Computed values

RbTi3Bi3Te in R-3m | r2SCAN | average volume per atom 28 Å^3/atom
PdGeS₃ in Pmma, No. 51 | HSE06 | net magnetic moment μ 0.0 μB/atom
Pb₂(BO₃)F in P1, No. 1 | r2SCAN, of the electrons alone, at long wavelengths | refractive index (RI) 2.024 | optical birefringence 0.178
Hf4N3 in R-3m | r2SCAN | formation energy per atom -1.7 eV atom⁻¹
NaAlSiO₄ in Cc, No. 9 | HSE06 | calculated energy gap 6.3 eV
tetragonal strontium molybdate | r2SCAN | highest Γ-point phonon frequency without LO–TO splitting 902 1/cm | position of the strongest Raman peak between 120 and 400 cm⁻¹ 326 1/cm | Raman scattering efficiency of the strongest peak in the 120–400 cm⁻¹ range 148.5 10⁻⁹ per cm and steradian | differential Raman cross-section per unit volume summed over all non-LO lines between 120 and 400 cm⁻¹ 379.4 10⁻⁹ per cm and steradian | integrated intensity of the strongest Raman peak between 120 and 400 cm⁻¹ relative to the whole spectrum 17 % [experiment: highest zone-centre phonon = 887 cm⁻¹ (powder, Raman)]
LiSrN in P4₂/mmc, No. 131 | r2SCAN+rVV10 | density 3.36 g/cm³ | energy relative to competing phases -17 meV/atom | atomization energy per atom 3.42 eV atom⁻¹
cubic dicalcium germanide | r2SCAN | density 2.75 g/cm³ | energy relative to competing phases -75 meV/atom | atomization energy per atom 3.41 eV atom⁻¹